Pt3 S3 Se1 Te2 (P3m1), P3m1 ordered phase, 17% dissimilar pairs by r²SCAN+D3(BJ) → calculated energy band gap 0.00 eV
Mg1 Pb3 Sn1 Te5 (R3m), under uniaxial strain of -3% in the [11-20] direction, other dimensions fixed by GGA-PBEsol → calculated minimum direct band gap 0.411 eV
MnAu4CuGa2 (P4/mmm) by PET-OMat-S (machine-learned potential) (remark: not the ground state) → G<sub>VRH</sub> 14.07 GPa, VRH-averaged elastic modulus E 40.48 GPa, elastic constant C<sub>11</sub> 149.0 GPa, elastic constant C<sub>12</sub> 67.97 GPa, elastic constant C<sub>13</sub> 108.4 GPa, elastic constant C<sub>33</sub> 117.0 GPa
Ga1 Nb3 Rh1 V3 (R3) by r²SCAN → ΔH<sub>f</sub> -0.26 eV/atom
Nb4 Ta5 (Fmmm), uniaxially strained by -2.25% along [010] by r²SCAN → volume per atom 17.9 A^3/atom
NiSi (Pmmn), +3.6% shear strain between [010] and [100] by optB86b-vdW → near-Fermi-level density of states (DOS, window half-width ≈ 0.2 eV) 0.295 states/eV per atom, mean Fermi speed 5.750 10⁵ m/s, energy relative to the unstrained structure 5.667 meV atom⁻¹, shear stress τ 4.331 GPa
Fe2 In1 O1 (I4<sub>1</sub>/amd) by BEEF-vdW (remark: not the ground state) → near-Fermi-level density of states (DOS, window half-width ≈ 0.2 eV) 0.849 states/eV per atom, largest single-site spin moment (m<sub>max</sub>) 2.504 Bohr magnetons
C<sub>20</sub>H<sub>8</sub>S<sub>2</sub> (P2<sub>1</sub>/c), pressurized to 1.5 GPa by SCC-DFTB+LJ (tight binding) (remark: doubtful) → directional harmonic mean hole mass ⟨1/m<sub>h</sub>*⟩⁻¹ 6.141 m_e
zircon-type scandium vanadate, under uniaxial strain of -3.6% in the [001] direction, other dimensions fixed by HSE → calculated energy band gap 4.39 eV; vs experiment: unstrained ScVO4 (I41/amd): optical gap 3.49 eV (77 K, lowest band of the luminescence excitation spectrum)
bismuth telluride (Bi<sub>2</sub>Te<sub>3</sub>) (P-3m1), +1% isotropic strain within the (0001) plane by rev-vdW-DF2 → directional harmonic mean hole mass ⟨1/m<sub>h</sub>*⟩⁻¹ 0.202 m_e, energy relative to the unstrained structure 1.022 meV atom⁻¹, average in-plane stress (σ<sub>xx</sub> + σ<sub>yy</sub>)/2 (tensile > 0) 0.593 GPa; vs experiment: unstrained Bi2Te3 (R-3m): hole mass 0.21 m_e (300 K)
cadmium metastannate (CdSnO<sub>3</sub>) (R-3c), -1% isotropic strain within the (0001) plane by HSE → calculated minimum direct band gap 2.571 eV, median optical transition energy 10.11 eV; vs experiment: unstrained CdSnO3 (Pnma): band gap 3.0 eV (powder)
Cu2 O6 Pb1 Sr3 (P-1), P-1 ordered phase, 39% dissimilar pairs by HSE12s (remark: doubtful: the cell isn't fully relaxed) → volume per atom 14.7 A^3/atom